First-principles data

At the AM05 level, Al4As3Bi [P3m1] shows a mean atomic volume of 25.1 Å³/atom.
At the PBEsol level, 2H-SiC [P63mc] (-1.5% uniaxial strain along [11-20]) shows a mean atomic volume of 10.2 Å³/atom. In experiments on unstrained SiC (P63mc), the volume is 10.34 Å³/atom (diffraction).
According to PBE, tetragonal CaGa2Se4 [No. 82] has a mean atomic volume of 27.9 Å³/atom. In experiments on CaGa2Se4 (Fddd), the volume is 25.00 Å³/atom (diffraction).
At the PBEsol level, SnGeSb4Se8 [Cm] shows a mean atomic volume of 26.9 Å³/atom.
At the PET-MAD-S 1.6 (machine-learned potential) level, cubic Fe [No. 225] shows a mean atomic volume of 9.8 Å³/atom. In the lab, Fe (Im-3m) shows a volume of 11.84 Å³/atom (diffraction).
According to WC, tetragonal AgCs2I6Sb [No. 123] has a mean atomic volume of 42.8 Å³/atom.
At the r2SCAN level, tetragonal O6PbSrTi2 [No. 123] ((001) in-plane biaxial strain of -1%) shows a mean atomic volume of 12.0 Å³/atom.
According to EAM (force field), monoclinic Al3Cu [No. 12] (under uniaxial strain of +2.4% in the [100] direction) has a mean atomic volume of 14.2 Å³/atom.
According to MACE-MPA-0 (machine-learned potential), trigonal In2OSiTi4 [No. 164] has a mean atomic volume of 16.1 Å³/atom.
According to PET-MAD-S 1.6 (machine-learned potential), monoclinic N2TiZr [No. 12] has a mean atomic volume of 10.9 Å³/atom.
According to PBEsol, cubic CRh3Y [No. 221] (under uniaxial strain of +3% in the [111] direction) has a mean atomic volume of 14.2 Å³/atom.
According to PBE, monoclinic AlN6Sc5 [No. 12] ((001) in-plane biaxial strain of +3%) has a mean atomic volume of 11.6 Å³/atom.
At the PET-OMat-S (machine-learned potential) level, monoclinic Co5Fe7Ni2 [No. 10] ((001) in-plane biaxial strain of +1%) shows a mean atomic volume of 11.6 Å³/atom.
According to PET-OMAD-S (machine-learned potential), tetragonal AuPt [No. 123] ((110) in-plane biaxial strain of -1%) has a mean atomic volume of 15.8 Å³/atom.
According to AM05, MnP-type NiSi [Pnma] has a mean atomic volume of 11.7 Å³/atom. In experiments on it, the volume is 12.15 Å³/atom (diffraction).
According to PBE, monoclinic AuCoSe4 [No. 14] ((001) in-plane biaxial strain of +1%) has a mean atomic volume of 19.9 Å³/atom.
At the PBEsol level, monoclinic Al2Bi2Li3 [No. 12] ((010) in-plane biaxial strain of +2%) shows a mean atomic volume of 23.6 Å³/atom.
At the vdW-DF2 level, orthorhombic Pb4SSe3 [No. 25] shows a mean atomic volume of 32.9 Å³/atom.
According to PET-OMat-S (machine-learned potential), trigonal GePb5Sn2 [No. 156] has a mean atomic volume of 39.2 Å³/atom.
At the PBEsol level, orthorhombic Ge3Si7 [No. 44] ((001) in-plane biaxial strain of -1.6%) shows a mean atomic volume of 20.4 Å³/atom.
At the CHGNet 0.3.0 (machine-learned potential) level, rhombohedral Al2N5Sc2Y [No. 160] (under 3 GPa pressure) shows a mean atomic volume of 10.8 Å³/atom.
At the PET-OMAD-S (machine-learned potential) level, hexagonal Ge3Si [No. 187] (under uniaxial strain of +1% in the [0001] direction) shows a mean atomic volume of 22.1 Å³/atom.
At the PBE level, YInGa2O6 [R3] (+1% biaxial strain in the (10-10) plane) shows a mean atomic volume of 12.1 Å³/atom.
At the vdW-DF-C09 level, LuCuSn [P63mc] (-1.6% biaxial strain in the (10-10) plane) shows a mean atomic volume of 19.5 Å³/atom.
At the PET-OMAD-S (machine-learned potential) level, SrB6 [Pm-3m] (-2.4% uniaxial strain along [110]) shows a mean atomic volume of 10.3 Å³/atom.
According to PBEsol, Sr2ZrTiO6 [I4/m] (+3% biaxial strain in the (110) plane) has a mean atomic volume of 13.3 Å³/atom.
At the r2SCAN level, orthorhombic NbP2Ta [No. 44] shows a mean atomic volume of 15.9 Å³/atom.
According to PBEsol, Mg3CdN [Pm-3m] has a mean atomic volume of 16.2 Å³/atom.
At the PBEsol level, monoclinic C4NbTa2Ti [No. 12] (under uniaxial strain of +2% in the [100] direction) shows a mean atomic volume of 10.8 Å³/atom.
At the PBE level, tetragonal Cu2Sc [No. 141] shows a mean atomic volume of 15.5 Å³/atom.
According to PBEsol, PtNiGe2 [P21/m] has a mean atomic volume of 14.7 Å³/atom.
According to PBE+U, orthorhombic EuO4Tm2 [No. 62] has a mean atomic volume of 14.3 Å³/atom.